First-principles data

- NiCoFePt in Pmm2: GGA-PBEsol net spin moment 1.35 μ_B/atom; vs experimental value: Fe0.25Co0.25Ni0.25Pt0.25 (alloy, Fm-3m): saturation moment per atom 1.456 μB (50 K, isothermal magnetization curve)
- NiCo₄Fe in P3m1, +0.5% biaxial strain in the (0001) plane: GGA-PBEsol net spin moment 1.57 μ_B/atom
- Ga₄Fe₆Li in R-3m: GGA-PBE net spin moment 1.08 μ_B/atom
- NiIrCo in P3m1, +4.5% shear strain between [0001] and [11-20]: GGA-PBEsol (remark: doubtful) net spin moment 0.00 μ_B/atom
- NbRuSr₂O₆ in I4/m: GGA-PBEsol net spin moment 0.10 μ_B/atom
- MnPTe3, sheet: rSCAN net spin moment 0.52 μ_B/atom
- AuMn in Pm-3m: GGA-PBE (remark: not the ground state) net spin moment 2.06 μ_B/atom
- Fe₃TiO₆ in R3: GGA-PBEsol net spin moment 1.00 μ_B/atom
- GaMnCu₂Te₄ in I-4: GGA-PBEsol net spin moment 0.50 μ_B/atom
- NiCoZnO₄ in Imma: r²SCAN net spin moment 0.14 μ_B/atom
- NbMo₂TiO₈ in Pmmm: GGA-PBE net spin moment 0.04 μ_B/atom
- Ni₄Mn₃SrO₁₂ in Im-3: r²SCAN net spin moment 0.75 μ_B/atom